First-principles data

Formula	Symmetry	Case	Functional	Remark	Result	lab value
Sb₂Se	P4/nmm, No. 129	-	PET-OMAD-S (machine-learned potential)	doubtful: it includes the strain energy of another functional's geometry	energy of formation 0.1 eV/atom	-
MgSiS₃	-	freestanding sheet	rev-vdW-DF2	-	mean distance to the nearest neighbour 2.373 Å; height between the outermost atoms 6.028 Å; lattice constant a 3.449 Å; mean distance from the Mg site to its 3 nearest neighbours 2.370 Å	-
Al2B3N3P2	Cm	-	PBE	-	hole mass (harmonic mean over directions) 0.439 m_e	-
W₂Mo	Cmme, No. 67	-	r2SCAN	-	longest distance from W to its first shell of neighbours 2.749 Å	-
Sr₃HfTi₂O₉	Cmmm, No. 65	-	SevenNet-0 (machine-learned potential)	-	volume 13 Å³/atom	-
chalcopyrite magnesium silicon phosphide	-	(001)-plane biaxial strain: +3%, cell clamped out of plane	PET-OMAD-S (machine-learned potential)	-	energy relative to the unstrained cell 18.89 meV/atom; mean in-plane stress, positive in tension 4.568 GPa	-
monoclinic GaAlO₃	-	-1.5% [010] uniaxial strain	PBE	-	volume 10 Å³/atom	-
BAlNP	Pmc2₁, No. 26	-	RPBE	-	calculated smallest direct gap 1.054 eV	-
magnesium germanium nitride	P3m1, No. 156	-	TPSS	-	volume 12 Å³/atom	-
tin dioxide	Pbca, No. 61	-	HSEsol	-	calculated band gap 2.9 eV	SnO2 (P42/mnm): band gap 3.6 eV (n-type)
CsRbTeI₆	F4̄3m, No. 216	-	PBEsol	-	energy of formation -1.0 eV/atom	-
LiCaAlP₂	Pmmm, No. 47	-1.5% (001) biaxial strain	PBE	-	volume 24 Å³/atom	-
TiVO₄	Imm2, No. 44	-	PBE	-	density of states within about 0.2 eV of the Fermi level 0.465 states/eV per atom; spin polarisation near the Fermi level 94.67 %; largest spin moment on one atom 0.977 μB; energy relative to the I-4m2 structure -0.82 meV/atom	-
copper(II) chloride	Pnnm, No. 58	-3% (010) biaxial strain	LDA	-	density of states within about 0.2 eV of the Fermi level 0.947 states/eV per atom; largest spin moment on one atom 0.000 μB	unstrained CuCl2 (monoclinic layered, C2/m): ordered moment 0.5 μB (for Cu, 2 K, neutron powder diffraction)
PbSrHf₂O₆	P4/mmm, No. 123	-	MACE-MPA-0 (machine-learned potential)	-	elastic constant C44 74.90 GPa; Poisson's ratio (Hill average) 0.272; longitudinal speed of sound in a polycrystal 5.760 km/s; transverse speed of sound in a polycrystal 3.221 km/s; elastic Debye temperature 440.1 K	-
Fe3TeO6	R3	-	PET-OMat-S (machine-learned potential)	-	lowest optical phonon at the zone centre (negative if imaginary) 141.3 cm⁻¹	-